monoclinic ordered Zn$_{0.5}$Hg$_{0.5}$Te$_{0.5}$Se$_{0.5}$ in Cm
functional: DFT-r2SCAN
mean distance from the Zn site to its 4 nearest neighbours: 2.556 Å

triclinic Ba4 Bi1 O10 P3 in P1
functional: HISS
theoretical band gap: 4.02 eV

GaAlP2 in Pmc21
functional: DFT-PBEsol
energy of formation: -0.48 eV per atom

hexagonal Ca2 Ga1 Si1 Zn2 in P$\bar{6}$m2
functional: DFT-HSE06
density of states within about 0.2 eV of the Fermi level: 0.414 states/eV per atom

tetragonal I1 La1 O4 Sc2 in P4/mmm
functional: DFT (LDA)
remark: doubtful: the cell isn't fully relaxed
energy of formation: -3.41 eV per atom

tetragonal Mg2 Ni1 Rh1 in P4/mmm
functional: DFT-PBEsol
elastic Debye temperature: 430.2 K

rhombohedral InSe, at a pressure of 1.5 GPa
functional: r2SCAN+D3(BJ)
lowest optical phonon at the zone centre (negative if imaginary): 41.86 cm⁻¹

rhombohedral In1 Lu1 O6 Zn3 in R3m
functional: DFT-PBEsol
energy of formation: -1.86 eV per atom

tetragonal Cu4 Lu1 O8 Sc1 in I$\bar{4}$
functional: vdW-DF2
net moment: 0.00 μB per atom

Sr2La2NaLiS2Se4 in Amm2
functional: DFT-r2SCAN
density: 4.440 g/cm³
mean distance to the nearest neighbour: 2.718 Å
lattice constant a: 10.92 Å
lattice constant b: 4.323 Å
lattice constant c: 13.67 Å
mean distance from Na to its 4 nearest neighbours: 2.662 Å

In2Te5 in C2/m, +0.75% uniaxial strain along [010]
functional: r2SCAN+D3(BJ)
volume: 34.9 Å³ per atom
observed: unstrained In2Te5 (C2/c): volume 35.19 Å³/atom (diffraction)

tetragonal Al1 Li1 Se2 in P$\bar{4}$m2
functional: r2SCAN+rVV10
theoretical band gap: 2.51 eV
observed: Al1 Li1 Se2 (Pna21): band gap 3.6 eV (powder, optical band gap)

W2Nb2S4TeSe3 in Pm
functional: rVV10
energy of formation: -0.74 eV per atom

tetragonal Ag1 Co1 Ni1 in I4mm
functional: EAM (force field)
volume: 13.4 Å³ per atom

cubic Cu3 Pt1 in Pm$\bar{3}$m, uniaxial [110] strain of +1%
functional: DFT-HSE06
theoretical band gap: 0.00 eV
observed: unstrained Cu3 Pt1 (ordered L1_2, Pm-3m): band gap 0 eV (metallic, no gap)

tetragonal Ni1 Pd1 Si2 in P4/mmm
functional: DFT-r2SCAN
energy of formation: -0.20 eV per atom